Computed values

compound, symmetry, method, volume [Å^3/atom], measured
matlockite-type BaClF, P4/nmm, r²SCAN, 23.4, volume = 23.56 Å³/atom (diffraction)
Sr2Ir3O8, C2/m, r²SCAN, 14.0, -
Pb2CoWO6, C2/m, r2SCAN+U, 12.8, -
Ce3(BO3)2Cl3, P63/m, r2SCAN+U, 15.4, volume = 15.21 Å³/atom (diffraction)
6R-tantalum disulphide, -, r2SCAN+rVV10, 19.4, TaS2 (Fmm2): volume = 35.06 Å³/atom (diffraction)
monoclinic TlBa2(OH)7, "C2/c, No. 15", r²SCAN, 11.9, -
K2Sb4S7, C2/c, r2SCAN+rVV10, 26.9, volume = 27.20 Å³/atom (diffraction)
tetragonal strontium hydride chloride, "P4/nmm, No. 129", r²SCAN, 19.6, volume = 19.50 Å³/atom (diffraction)
monoclinic nickel dithiocyanate, "C2/m, No. 12", r2SCAN+rVV10, 15.6, "volume = 15.96 Å³/atom (2 K, diffraction)"
rhombohedral diarsenic triselenide, "R-3m, No. 166", r2SCAN+rVV10, 23.1, As2Se3 (P21/c): volume = 25.62 Å³/atom (diffraction)
hexagonal cadmium hydroxide chloride, "P63mc, No. 186", r2SCAN+rVV10, 14.7, volume = 14.87 Å³/atom (diffraction)
orthorhombic HgC10N2H8Br2, "Cmmm, No. 65", r2SCAN+rVV10, 12.3, "volume = 12.59 Å³/atom (296 K, diffraction)"
trigonal SrMgCoF6, "P-31c, No. 163", r2SCAN+U, 14.0, -
monoclinic ordered RuAs0.5P1.5, "Pm, No. 6", r²SCAN, 15.1, -
triclinic ordered Hf0.875Zr0.125O2, "P-1, No. 2", r²SCAN, 11.6, -
LiFeSi2O6, C2/c, r2SCAN+U, 10.5, volume = 10.40 Å³/atom (diffraction)
tetragonal Sr4GeS5, "I4, No. 79", r2SCAN+rVV10, 26.2, -
tetragonal TlAs4F13, "I-4, No. 82", r²SCAN, 16.1, -
hexagonal praseodymium trihydroxide, -, r²SCAN, 9.8, -
trigonal RbLiCrO4, "P31c, No. 159", r²SCAN, 16.4, RbLiCrO4 (P63): volume = 16.89 Å³/atom (diffraction)
orthorhombic Ba2PuN3, "Cmcm, No. 63", r²SCAN, 20.8, -
triclinic Ca4ZrTi3Si4O20, "P-1, No. 2", r²SCAN, 11.8, -
orthorhombic CoCl2·H2O, "Pna21, No. 33", r2SCAN+U+rVV10, 14.2, "CoH2Cl2O (Pnma): volume = 14.73 Å³/atom (298 K, diffraction)"
SrS2O7, P-1, r²SCAN, 18.9, -